According to LDA, TiNbC2 (titanium niobium carbide) (P63mc) has a theoretical density of 5.631 g/cm3, a mean distance to the closest neighbouring atom of 2.071 Å, an a-axis lattice constant of 3.586 Å, a length of lattice vector c of 8.730 Å and an average distance from the Nb site to its 4 nearest neighbors of 2.078 Å.
At the PBEsol level, InAlO3 (I4/mcm) shows a formation enthalpy of -2.23 eV/atom.
At the PBEsol level, Pb2CGe (Cm) (-3% biaxial strain in the (100) plane, other dimensions held) shows a calculated electronic band gap of 0.00 eV.
At the r2SCAN level, orthorhombic Ca2Si (Pnma) (-3% uniaxial strain along [010]) shows a lowest optical phonon frequency at Γ (imaginary shown as negative) of 93.99 cm^-1.
At the PET-MAD-S 1.6 (machine-learned potential) level, BeGeAs2 (R3m) shows a lowest optical phonon frequency at Γ (imaginary shown as negative) of 75.41 cm^-1.
At the PBE level, PbCsBr2I (Amm2) (+3% uniaxial strain along [100], other dimensions held) shows a calculated electronic band gap of 1.54 eV.
At the PBE level, Mg6ZnS7 (magnesium zinc sulfide) (R-3m) shows a cell volume per atom of 17.6 Å³/atom.
Experiment gives TaN (P-6m2) a volume of 10.78 Å³/atom (diffraction). According to PBE, WC-type TaN has a cell volume per atom of 10.9 Å³/atom.
At the PET-OMat-S (machine-learned potential) level, Ga7As6Sb (I-4m2) shows an isotropic shear modulus μ (Hill approximation) of 35.87 GPa, a Hill-averaged Young's modulus of 88.84 GPa, a C11 of 110.3 GPa, a C12 of 19.91 GPa, a C13 of 39.75 GPa and a C33 of 89.52 GPa.
According to PW91, the Y-Hf-Zr compound YHf2Zr (Pmm2) (+2.4% uniaxial strain along [001]) has a DOS within ~0.2 eV of EF of 0.853 states/eV per atom and an average electron speed at the Fermi level of 2.807 10⁵ m/s.
At the MACE-MPA-0 (machine-learned potential) level, Ni2AuInSb (nickel gold indium antimonide) (P3m1) shows an isotropic shear modulus μ (Hill approximation) of 38.73 GPa, a Hill-averaged Young's modulus of 103.5 GPa, a C11 of 157.4 GPa, a C12 of 95.15 GPa, a C13 of 63.94 GPa and a C33 of 191.1 GPa.
According to SevenNet-0 (machine-learned potential), La2TiFeO6 (lanthanum titanium iron oxide) (P4/mmm) (at 5 GPa) has a cell volume per atom of 12.2 Å³/atom.
At the PBEsol level, CuAl2B6 (copper aluminum boride) (R-3m) shows a DOS within ~0.2 eV of EF of 0.161 states/eV per atom.
At the PBE0@PBE level, K2ClBr (R-3m) (-3% biaxial strain in the (0001) plane) shows a calculated minimum direct band gap of 6.590 eV.
According to PBE+D3, the Ba-In compound BaIn2 (P4/nmm) (-1.5% uniaxial strain along [110]) has an energy difference ΔE with respect to the unstrained lattice of 0.778 meV per atom.
At the RPBE level, TiSi (titanium silicide) (Cmmm) (+1.5% biaxial strain in the (010) plane) (remark: without LO-TO splitting) shows a top zone-centre optical mode of 331 cm^-1.